DFT results

Se$_{3}$Sn$_{2}$ (0001) [R$\bar{3}$c, no. 167] (d$_{slab}$ = 13.0 Å) was studied in PET-MAD-S 1.6 (machine-learned potential), where its surface energy σ equals 0.04 J m-2. $\mathrm{Pt_{Ni}}$ in Ni$_{2}$ScTi [P4/mmm, no. 123] (12.5% Pt doping) was studied in hybrid DFT (HSE06), where its density of states N(E) averaged over approximately E$_{F}$ ± 0.4 eV equals 0.557 states/eV per atom. Within PET-OMat-S (machine-learned potential), the (100) surface of YMn2B2 [I4/mmm] (6.9 Å film) is found to have a surface energy σ of 2.05 J m-2. BaCaAl4O8 [Pm] was studied in DFT (r2SCAN), where its formation energy equals -3.27 eV atom⁻¹. $\mathrm{Cr_{Bi}}$ in alpha-BiFeO$_{3}$ (on 1 of 8 sublattice sites) was studied in hybrid DFT (HSE06), where its substitution energy E$_{sub}$ equals -1.48 eV. Within MACE-MPA-0 (machine-learned potential), $\mathrm{Te_{Al}}$ in CaTi2O4-type Al$_{2}$MgO$_{4}$ (on 1 of 12 sublattice sites) is found to have a substitution energy E$_{sub}$ of 8.86 eV. Within DFT (PBEsol), Ni$_{2}$Si$_{2}$Zr (100) [P4/nmm, no. 129] (d$_{slab}$ = 3.8 Å) is found to have a surface energy σ of 2.09 J m-2. Within hybrid DFT (HSE06), a (100) slab of GeK$_{2}$MgSe$_{4}$ (~12 Å thick, indexed on the ordered crystal's axes) is found to have an IP of 6.44 eV. Within rev-vdW-DF2, $\mathrm{Lu_{Ti}}$ (15-fold site) in Ge$_{3}$Ti$_{5}$ [P6$_{3}$/mcm, no. 193] (on 1 of 20 sublattice sites) is found to have a density of states N(E) averaged over approximately E$_{F}$ ± 0.4 eV of 0.734 states/eV per atom. $\mathrm{W_{Ta}}$ (14-fold site) in Al$_{6}$MnTa$_{6}$ [R$\bar{3}$m, no. 166] (on 1 of 24 sublattice sites) was studied in PET-OMat-S (machine-learned potential) (remark: not the ground state), where its substitution energy E$_{sub}$ equals 0.33 eV. Rb2TeBr6 [I4/m] was studied in r²SCAN0, where its theoretical maximum gap around the Fermi energy equals 3.598 eV and its theoretical E$_{gap}$ (HOMO-LUMO) equals 3.598 eV. Experiment gives Rb2TeBr6 (Fm-3m) an optical gap of 2.07 eV (powder, UV-visible absorption edge). $\mathrm{Pd_{Ti}}$ in pseudobrookite-type MgO$_{5}$Ti$_{2}$ (on 1 of 12 sublattice sites) was studied in DD-RSH-CAM, where its theoretical maximum gap around the Fermi energy equals 5.027 eV and its theoretical E$_{gap}$ (HOMO-LUMO) equals 5.027 eV. When undoped MgO5Ti2 (pseudobrookite, Cmcm) is measured, the band gap is 3.4 eV.